Crystal; Space group; System; Method; Remark; Result; measured
Zr3MoN4 (310) surface; Pm-3m; -; r²SCAN; -; surface energy 1.83 J/m²; -
Mg2TiO3; R3m; -; r²SCAN; -; bulk modulus 193 GPa; -
Mg2NiO3; C2/m; -; r2SCAN+U; -; energy of a vacancy of O in a face 5.84 eV; -
MnFeCo2; P4/nmm; -; r²SCAN; -; mean energy of a set of vacancies 2.04 eV; -
Na2Nb2As2O; I4/mmm; -; PBEsol; -; "shear modulus 45 GPa; Young's modulus 113 GPa"; -
ZrIn; Cmcm; -; PBEsol; -; energy of formation -0.30 eV per atom; -
2H-tantalum(IV) sulfide; -; non-spin-polarized; r2SCAN+rVV10; -; energy of formation -1.20 eV per atom; TaS2 (P63/mmc): formation enthalpy = -354 kJ/mol, or -1.223 eV/atom (powder, Kubaschewski's thermochemical tables)
Cd4MnTeSe4; I-4; -; r2SCAN+rVV10; the magnetic order is undecided; net moment 0.50 μB per atom; -
CoPt; P63/mmc; -; r²SCAN; -; energy of formation -0.09 eV per atom; CoPt (P4/mmm): formation enthalpy = -26.8 kJ/mol, or -0.139 eV/atom (ordered)
Ba4Sr3O2(O2)5; I4/mmm; -; HSE06; -; calculated band gap 2.55 eV; -
KBa4Sr3Bi3Te3; R3; neutral Te vacancy (V(Te)), Te-rich limit; r2SCAN+rVV10; -; defect formation energy 4.60 eV; -
barium disulfide; P63/mmc; -; HSE06+D3; -; calculated band gap 3.11 eV; BaS2 (C2/c): band gap = 2.72 eV (nanostructure, diffuse reflectance)
CaAl3BO7; P21/c; -; HSE06; -; calculated band gap 6.47 eV; -
MgCrB4; Immm; -; r²SCAN; -; bulk modulus 175 GPa; -
ThHfO4; C2/c; -; r2SCAN+rVV10; -; net moment 0.00 μB per atom; -
ThPtSi; I41md; -; r²SCAN; -; "shear modulus 42 GPa; Young's modulus 115 GPa"; -